Simulation summary

PBEsol0 predicts that rhombohedral InGaZnO4 (indium gallium zinc oxide) in R3m (+1% uniaxial strain along [0001]) has a theoretical band gap of 3.58 eV. Experimentally, unstrained InGaZnO4 (phase not stated) has a band gap of 3.4 eV.
r²SCAN+D3(BJ) gives monoclinic Cu2Sc2STe3 in C2 a theoretical band gap of 0.00 eV.
DFT (LDA) gives monoclinic Ca2Cd3Se4Te in Cm (+1.5% uniaxial strain along [100]) a theoretical band gap of 0.47 eV.
DFT-r2SCAN predicts that monoclinic Ga4NAs3 in Cm has a theoretical band gap of 0.00 eV.
DFT-PBEsol predicts that cubic ZnPdP in F-43m has a theoretical band gap of 0.00 eV.
r²SCAN+SOC gives L10 MnPd in P4/mmm (+2% uniaxial strain along [001]) a theoretical band gap of 0.00 eV.
PBEsol+DMFT gives orthorhombic MoAlB4 in Immm a theoretical band gap of 0.00 eV.
DFT-HSE06 predicts that monoclinic AlGaO3 in C2/m has a theoretical band gap of 5.30 eV. As measured, AlGaO3 (alloy, R-3c) has a band gap of 6.45 eV (film, XPS energy-loss onset).